At the r²SCAN level, a (110)-oriented surface of Ta-Ru-Ir-Al compound Ta$_2$Ru$_3$IrAl$_2$ (space group P4mm) (6.5 Å film) shows a mean distance to the nearest neighbour of 2.604 Å, a distance between the film's outermost nuclei of 4.646 Å and a shortest distance between two atoms of 2.530 Å. According to r²SCAN+D3(BJ)+SOC, neutral $\mathrm{V_{Sn}}$ (site 1 of 4) in Sn$_4$S$_5$Te$_3$ (space group P3m1) (36-atom cell) has a density of states within about 0.4 eV of the Fermi level of 0.274 states/eV per atom. At the PBEsol0 level, NbS2F2 (space group P-1) shows a calculated widest gap near the Fermi level of 3.358 eV and a calculated gap between filled and empty levels of 3.358 eV. According to optB88-vdW, neutral $\mathrm{B_{i}}$ in hafnium chromium nitride (Hf$_2$CrN$_3$) (space group Immm) (30-atom cell) has a density of states within about 0.4 eV of the Fermi level of 0.321 states/eV per atom, a spin polarisation near the Fermi level of -16.91 %, a net spin moment of the cell of 8.103 μB and a largest spin moment on one atom of 2.478 μB. According to HSEsol, a (100)-oriented surface of Fe-Pt-Ni compound Fe$_2$PtNi (space group I$\bar{4}$m2) (3.7 Å film) has a net magnetic moment of 2.11 μB per atom. At the r²SCAN+SOC level, $\mathrm{Lu_{La}}$ in lanthanum nickel copper germanide (La$_2$NiCuGe$_2$) (space group P$\bar{6}$m2) (1 in 8) shows a substitution energy of 0.36 eV. According to GGA-PBEsol, manganese germanide (Mn$_3$Ge) (space group R$\bar{3}$m) has a bulk modulus of 216 GPa. Experimentally, Mn3Ge (hexagonal kagome, antiferromagnetic, P63/mmc) has a bulk modulus of 65.9 GPa (single crystal, 300 K, resonant ultrasound spectroscopy). According to BLYP, neutral $\mathrm{V_{O}}$ in barium magnesium oxide (Ba$_3$MgO) (space group Pm$\bar{3}$m) (40-atom cell) has a density of states within about 0.4 eV of the Fermi level of 0.975 states/eV per atom.